Simulation summary

With DFT (r2SCAN), we obtain for CaBO$_3$H (No. 4) (remark: without LO-TO splitting) a highest Γ-point phonon frequency of 3583 cm^-1.
Calculations on ordered Cs$_{0.5}$K$_{0.5}$TaS$_3$ (No. 1) with DFT (r2SCAN) (remark: without LO-TO splitting) yield a highest Γ-point phonon frequency of 474 cm^-1.
Calculations on PbSc2Br4Cl4 (C2/m) with r²SCAN+rVV10 (remark: without LO-TO splitting) yield a highest Γ-point phonon frequency of 335 cm^-1.
Calculations on ThNa$_2$Sb$_2$ (No. 164) with DFT (r2SCAN) (remark: without LO-TO splitting) yield a highest Γ-point phonon frequency of 177 cm^-1.
With DFT (r2SCAN), we obtain for BaScO2F (P4/mmm) (remark: without LO-TO splitting) a highest Γ-point phonon frequency of 500 cm^-1.
Calculations on ordered Cs$_{0.5}$Na$_{0.5}$AcO$_2$ (No. 156) with DFT (r2SCAN) (remark: without LO-TO splitting) yield a highest Γ-point phonon frequency of 410 cm^-1.
With r²SCAN+rVV10, we obtain for Al$_3$Co$_2$Na$_5$O$_{10}$ (No. 12) (remark: without LO-TO splitting) a highest Γ-point phonon frequency of 736 cm^-1.
With r²SCAN+rVV10, we obtain for Cs$_2$SiAs$_2$ (No. 72) (remark: without LO-TO splitting) a highest Γ-point phonon frequency of 409 cm^-1.
Experimentally, TeO2 (alpha-TeO2 tetragonal, P41212) has a highest zone-centre phonon of 784 cm⁻¹ (single crystal, polarized Raman). With DFT (PBEsol), we obtain for TeO$_2$ (No. 14) (remark: without LO-TO splitting) a highest Γ-point phonon frequency of 676 cm^-1.
Calculations on LiICl2 (R-3m) with r²SCAN+D4 (remark: without LO-TO splitting) yield a highest Γ-point phonon frequency of 285 cm^-1.
With hybrid DFT (HSE06), we obtain for NaLaO$_3$H$_2$ (No. 2) (remark: without LO-TO splitting) a highest Γ-point phonon frequency of 3777 cm^-1.
Experiment gives ScF3 (Pm-3m) a highest zone-centre phonon of 520 cm⁻¹ (powder, infrared absorption band). With DFT (r2SCAN), we obtain for cubic ScF$_3$ (remark: without LO-TO splitting) a highest Γ-point phonon frequency of 458 cm^-1.
With r²SCAN+rVV10, we obtain for AlTlS$_2$ (No. 15) (remark: without LO-TO splitting) a highest Γ-point phonon frequency of 499 cm^-1.
Calculations on CaAl2O4 (P21/c) with hybrid DFT (HSE06) (remark: without LO-TO splitting) yield a highest Γ-point phonon frequency of 896 cm^-1.
Calculations on BeMgC (No. 129) with DFT (r2SCAN) (remark: without LO-TO splitting) yield a highest Γ-point phonon frequency of 782 cm^-1.
With DFT (r2SCAN), we obtain for ordered CuAs$_{1.5}$P$_{0.5}$ (No. 7) (remark: without LO-TO splitting) a highest Γ-point phonon frequency of 390 cm^-1.